We ran r²SCAN on Ba2AgGa7 (P-4m2) (treated as non-magnetic) and found that its volume is 22.6 Å³/atom.

We ran r2SCAN+U on CuNi3O4 (Cmmm) and found that its incompressibility is 195 GPa.

We ran r2SCAN+rVV10 on Rb4OBr2 (I4/mmm) and found that its volume is 35.4 Å³/atom. In the lab, Rb4OBr2 (I4/mmm) shows a volume of 36.52 Å³/atom (diffraction).

We ran r2SCAN+DMFT at 600 K, paramagnetic on Sr5Ti5O13 (P4/m) (double counting: following, bands: r2scan, kelvin: 600) and found that its DMFT bandgap Eg in the PM phase is 0.0 eV, its DMFT local moment m_loc on long timescales is 0.51 μB and its DMFT instantaneous local magnetic moment is 1.384 μB.

We ran r2SCAN+rVV10 on Ba2H3I (P-3m1) and found that its volume is 23.2 Å³/atom.

When the (331) surface of Ni2TiIn (Fm-3m) (no spin) is calculated with r²SCAN, the work function φ is 4.04 eV.

When the CaRhBi2 (100) surface (P4/nmm) is calculated with r²SCAN, the work function φ is 3.74 eV.

When Mg2GaPN4 (Pmn21) is calculated with r2SCAN+rVV10, the theoretical density is 3.90 g cm⁻³, the ΔE vs. competing phases is 35 meV per atom and the atomization energy per atom is 4.70 eV/atom.

When Cs2TlF6 (Fm-3m) is calculated with r²SCAN, the G-modulus is 4 GPa and the Young's modulus is 11 GPa.

When Ca5P8 (C2/m) is calculated with diffusion Monte Carlo on cohesion (with LDA's fixed nodes, against r2SCAN), the change in cohesive energy on going from DFT to diffusion QMC is -0.19 eV/atom.

We ran r²SCAN on GaTi4N3 (P63/mmc) and found that its net magnetization is 0.00 Bohr magnetons per atom.

When Cu4SnS4 (Pnma) is calculated with HSE06, the calculated smallest valence-to-conduction band separation at the same k-point is 0.58 eV. As measured, it has a band gap of 0.92 eV.

We ran r²SCAN on Ti2NbB4 (Immm) and found that its enthalpy of formation is -0.95 eV/atom.

When realgar (As4S4) (P21/c) is calculated with r2SCAN+rVV10, the G-modulus is 9 GPa and the Young's modulus is 22 GPa.

We ran r2SCAN+rVV10 on Bi2AsS2 (C2/m) and found that its theoretical density is 7.19 g cm⁻³, its ΔE vs. competing phases is 15 meV per atom and its atomization energy per atom is 3.16 eV/atom.

We ran r²SCAN on RbNaO (P4/nmm) and found that its G-modulus is 18 GPa and its Young's modulus is 47 GPa.